DFT results

compound	symmetry	system	functional	remark	result	measured
monoclinic Ca<sub>3</sub>WO<sub>6</sub> (tricalcium tungstate)	C2/m	+3% uniaxial strain along [100]	DFT-PBEsol	-	minimum optical phonon frequency ω<sub>min</sub> at the Γ point (imaginary modes negative) -28.85 cm-1; ⟨ε<sub>∞</sub>⟩ 4.393; direction-averaged n(0) 2.096	-
L12 Pt<sub>3</sub>Sn	-	-	WC	-	cell volume per atom 16.4 Å³ per atom	volume 16.00 Å³/atom (diffraction)
monoclinic ordered Al<sub>0.5</sub>Ga<sub>0.5</sub>Se<sub>0.5</sub>S<sub>0.5</sub>	Pm	-	DFT (LDA)	-	cell volume per atom 22.4 Å³ per atom	-
monoclinic CaIn<sub>2</sub>Bi	C2/m	-	hybrid DFT (HSE06)	-	cell volume per atom 28.4 Å³ per atom	-
trigonal SrAlSi<sub>2</sub>	P-3m1	on the lattice of LaAlSi2	DFT-PBEsol	doubtful: this method may have relaxed the cell to another structure than the given one	near-Fermi-level density of states (DOS, window half-width ≈ 0.2 eV) 0.308 states/eV per atom	-
1T-hafnium(IV) telluride	P-3m1	at 0.5 GPa	r2SCAN+D3(BJ)	without LO-TO splitting	ω<sub>max</sub>(Γ) 184 cm-1	-
orthorhombic Ru<sub>2</sub>CoAl<sub>3</sub>	Cmmm	-	DFT-PBEsol	-	E<sub>f</sub> -0.63 eV per atom	-
rhombohedral LaZnAsN	R3m	-	hybrid DFT (HSE06)	-	E<sub>f</sub> -0.76 eV per atom	-
CuAgSn	R-3m	-	PBEsol+D3(BJ)	-	near-Fermi-level density of states (DOS, window half-width ≈ 0.2 eV) 0.314 states/eV per atom	-
cubic HfCo<sub>2</sub>Ga	Fm-3m	-	BEEF-vdW	-	near-Fermi-level density of states (DOS, window half-width ≈ 0.2 eV) 0.373 states/eV per atom; ⟨v<sub>F</sub>⟩ 3.869 10⁵ m/s; spin polarization near the Fermi level 85.41 %; largest local magnetic moment (spin contribution) 0.616 μ_B	-
orthorhombic Cs<sub>2</sub>VI<sub>3</sub>F	Immm	+2% uniaxial strain along [010]	DFT (r2SCAN)	-	cell volume per atom 37.7 Å³ per atom	-
orthorhombic Ca<sub>2</sub>Co<sub>2</sub>O<sub>5</sub>	Ima2	-	DFT-PBEsol	not the ground state	magnetic moment 0.54 μB/atom	-